Simulation summary

Within DFT (LDA), C1 Fe2 Si2 Y2 [C2/m] is found to have a calculated bandgap energy of 0.00 eV. Experimentally, it has a band gap of 0 eV (a metal, no gap).
Within r2SCAN+D3(BJ)-ATM, the (10-11) surface of Hf2CN4 [P-3m1] (8.5 Å film) is found to have a calculated bandgap energy of 3.18 eV.
The (101) surface of δ′-Ti2N [I41/amd] (11.2 Å film) was studied in DFT (r2SCAN), where its calculated bandgap energy equals 0.00 eV.
Within rSCAN, the (010) face of magnesium cadmium mercury sulfide (Mg2Cd2HgS5) [Cm] (4.1 Å thin film) is found to have a calculated bandgap energy of 2.78 eV.
Within DFT-PBEsol, a (10-10) thin film of Ag5Al intermetallic (t_film ≈ 9 Å, surface ∥ parent {11-20}_hex, Li replacing the outermost Ag) is found to have a calculated bandgap energy of 0.00 eV.
Within hybrid DFT (HSE06), the (010) face of cadmium zinc telluride (CdZn4Te5) [Cm] (6.5 Å thin film) is found to have a calculated bandgap energy of 2.43 eV.
The (110) face of Sc4CoCu3 intermetallic [P4/mmm] (6.7 Å thin film) was studied in DFT-PBEsol, where its calculated bandgap energy equals 0.00 eV.
Within DFT-PBEsol, the (100) surface of Zn2AlNO2 [Cmc21] (9.5 Å film) is found to have a calculated bandgap energy of 2.02 eV.
Within DFT (LDA), manganese ruthenium selenide (MnRuSe2) [P-4m2] is found to have a calculated bandgap energy of 0.00 eV.
Within hybrid DFT (HSE06), Hg2 S3 Se1 Zn2 [Cm] is found to have a calculated bandgap energy of 1.38 eV.
The (001) surface of MgRuO4 [P2/c] (5.0 Å film) was studied in HSE03, where its calculated bandgap energy equals 1.05 eV.
A (001) thin film of YZn3 intermetallic (≈10 Å thick, Zn → Cd substitution at the outermost Zn sites) was studied in DFT-PBEsol, where its calculated bandgap energy equals 0.00 eV.
calcium lead bromide (Ca2PbBr6) [C2/m] was studied in HISS+SOC, where its calculated bandgap energy equals 3.99 eV.
The (010) surface of Bi2AsS2 [C2/m] (6.1 Å film) was studied in DFT (r2SCAN), where its calculated bandgap energy equals 0.69 eV.
Within HISS, Al1 Cu2 Se2 Te1 [Cmc21] is found to have a calculated bandgap energy of 0.00 eV.
Within hybrid DFT (HSE06), the (101) face of titanium ruthenium silicide (TiRu5Si4) [P4/mmm] (11.5 Å thin film) is found to have a calculated bandgap energy of 0.00 eV.